Computed values

Ga2AlP2As (P3m1, no. 156), (11-20)-oriented surface, d_slab = 3.9 Å by r2SCAN meta-GGA (remark: doubtful: it includes the strain energy of another functional's geometry) -> surface energy 0.69 J/m2
SrMg2CO, film, in (11-20) orientation,, thickness: approx. 8 Å, indexing: ordered cell, substitution: Ca for outermost Sr by HSE06 hybrid DFT (remark: doubtful: the step to a band edge, which was taken from another method's bands, may not hold here) -> theoretical band gap 0.15 eV
KRb3NiHgO4 (Amm2) by DFT (PBE) (remark: doubtful) -> hole mass (harmonic mean over directions) 3.235 m_e
Y4InN5 (Immm, no. 71) by DFT (PBE) (remark: doubtful: it includes the strain energy of another functional's geometry) -> formation energy -1.31 eV/atom
NbSe2 (niobium diselenide) (P63/mmc, no. 194), nanosheet, 2 monolayers by PBE+D3(BJ) -> cleavage energy 0.59 J/m2
LiRuZn2 (Fm-3m), neutral Zn vacancy, 32-atom cell, from the pure elements by DFT (PBE) -> formation energy 2.10 eV
Ga2AlSb3 (Imm2, no. 44) by PBE+D3(BJ) (remark: doubtful: it includes the strain energy of another functional's geometry) -> formation energy -0.11 eV/atom
RuNiSi2 (P4/mmm), (110) surface, 6.2 Å film by DFT (PBEsol) -> surface energy 1.31 J/m2
ZrTa2C3 (P-3m1), (10-10) surface, 11.0 Å film by DFT (PBEsol) -> surface energy 3.96 J/m2
fcc palladium by rev-vdW-DF2 -> volume 15.0 Å³/atom; vs experiment: volume = 14.71 Å³/atom (diffraction)
rutile germanium dioxide, Ag_Ge defect, doped at 1 in 8, biaxially strained by -2% in the (001) plane by DFT (PBE) -> substitution energy 6.73 eV
β-GaS (P63/mmc), sheet, 2 layers by PBE+D3(BJ) (remark: doubtful) -> hole mass (harmonic mean over directions) 4.345 m_e
InGaP2 (P3m1, no. 156), (11-20)-oriented surface, d_slab = 6.0 Å by HSE06@PBE -> theoretical band gap 1.73 eV; vs experiment: bulk InGaP2 (phase not stated): band gap = 1.8 eV
Rb2PtCl3Br3 (R3m, no. 160) by AM05 (remark: doubtful: it includes the strain energy of another functional's geometry) -> formation energy -1.13 eV/atom
Pd3PtHg2Te6 (C2/m, no. 12) by PET-OMat-S (machine-learned potential) -> shear modulus (Hill average) 17.27 GPa, Young's modulus (Hill average) 46.31 GPa, highest zone-centre vibration of the computed cell 199.7 cm⁻¹, energy of mixing from Pt2HgTe3 and Pd2HgTe3 in the P-3m1 structure 0.434 meV/atom, Poisson's ratio (Hill average) 0.341, longitudinal speed of sound in a polycrystal 2.801 km/s
delta-molybdenum mononitride (P63mc, no. 186), neutral N_i defect, 32-atom supercell by DFT (PBE) -> density of states within about 0.4 eV of the Fermi level 0.430 states/eV per atom